Calculations on hexagonal GdIBr (space group P63mc) with r2SCAN+rVV10 (remark: the magnetic order is undecided) yield a largest atom-resolved magnetic moment of 7.35 μB, a J_s of 0.94 T and a min(E_non-FM) − E_FM of 0.0 meV per magnetic atom. With r2SCAN+U, we obtain for triclinic WCu11Y12O28 (space group P1) (remark: the magnetic order is undecided) a largest atom-resolved magnetic moment of 0.67 μB, a J_s of 0.02 T and a min(E_non-FM) − E_FM of -30 meV per magnetic atom. Calculations on trigonal Co9Ta2Ti (space group P-3m1) with DFT (r2SCAN) yield a largest atom-resolved magnetic moment of 1.27 μB, a J_s of 0.54 T and an absolute value of the spin polarization at E_F of 92 %. With DFT (r2SCAN), we obtain for monoclinic CrScAu2S4 (space group C2/c) a largest atom-resolved magnetic moment of 2.76 μB, a J_s of 0.00 T and a min(E_non-FM) − E_FM of -4 meV per magnetic atom. Calculations on trigonal Fe4ThSi (space group P3m1) with DFT (r2SCAN) yield a largest atom-resolved magnetic moment of 2.59 μB, a J_s of 0.00 T, an absolute value of the spin polarization at E_F of 0.00 % and a min(E_non-FM) − E_FM of -34 meV per magnetic atom. With r2SCAN+rVV10, we obtain for Mg2Fe2Se5 (space group C2) a largest atom-resolved magnetic moment of 3.56 μB, a J_s of 0.00 T and a min(E_non-FM) − E_FM of -357 meV per magnetic atom. With DFT (r2SCAN), we obtain for tetragonal Fe2ThGeC (space group P4mm) a largest atom-resolved magnetic moment of 2.43 μB, a J_s of 0.00 T, an absolute value of the spin polarization at E_F of 0.00 % and a min(E_non-FM) − E_FM of -181 meV per magnetic atom. Calculations on orthorhombic Pd2NiF6 (space group Pnnm) with r2SCAN+U yield a largest atom-resolved magnetic moment of 1.72 μB, a J_s of 0.00 T and a min(E_non-FM) − E_FM of -76 meV per magnetic atom. With r2SCAN+rVV10, we obtain for Fe2HfSe4 (space group P-1) a largest atom-resolved magnetic moment of 3.21 μB, a J_s of 0.01 T and a min(E_non-FM) − E_FM of -281 meV per magnetic atom. With DFT (r2SCAN), we obtain for tetragonal Nb2Ba5RbTe10 (space group I422) (remark: the magnetic order is undecided) a largest atom-resolved magnetic moment of 0.35 μB, a J_s of 0.02 T, an absolute value of the spin polarization at E_F of 100 % and a min(E_non-FM) − E_FM of 4 meV per magnetic atom. Calculations on tetragonal NiY2SiO6 (space group I41/acd) with r2SCAN+U yield a largest atom-resolved magnetic moment of 1.69 μB, a J_s of 0.00 T and a min(E_non-FM) − E_FM of -2 meV per magnetic atom. Calculations on orthorhombic MnTl3O6 (space group Ibca) with r2SCAN+U+rVV10 (remark: the magnetic order is undecided) yield a largest atom-resolved magnetic moment of 3.40 μB, a J_s of 0.00 T, an absolute value of the spin polarization at E_F of 0.00 % and a min(E_non-FM) − E_FM of -1 meV per magnetic atom. With r2SCAN+rVV10, we obtain for triclinic SnCuOF7 (space group P1) a largest atom-resolved magnetic moment of 1.12 μB, a J_s of 0.00 T, an absolute value of the spin polarization at E_F of 0.00 % and a min(E_non-FM) − E_FM of -34 meV per magnetic atom. With r2SCAN+rVV10, we obtain for tetragonal Ru2TiO7 (space group P42/mmc) a largest atom-resolved magnetic moment of 1.01 μB, a J_s of 0.00 T and a min(E_non-FM) − E_FM of -94 meV per magnetic atom. With DFT (r2SCAN), we obtain for orthorhombic Co6B (space group Cmcm) a largest atom-resolved magnetic moment of 2.09 μB, a J_s of 1.60 T, an absolute value of the spin polarization at E_F of 61 % and a min(E_non-FM) − E_FM of 44 meV per magnetic atom. Calculations on LiMnAs (space group P4/nmm) with r2SCAN+rVV10 yield a largest atom-resolved magnetic moment of 4.01 μB, a J_s of 0.00 T and a min(E_non-FM) − E_FM of -435 meV per magnetic atom. As measured, LiMnAs (P4/nmm) has an ordered moment of 3.72 μB (tetragonal, antiferromagnetic, for Mn, 1.6 K, neutron powder diffraction).